{"formula": "Al3GaN4", "sg": "C2/m", "case": "at 4 GPa", "xc": "TASK", "calculated energy band gap [eV]": 5.13, "lab value": "Al0.75Ga0.25N (alloy, wurtzite, P63mc): band gap 5.25 eV (film, 300 K, deep-UV photoluminescence)"}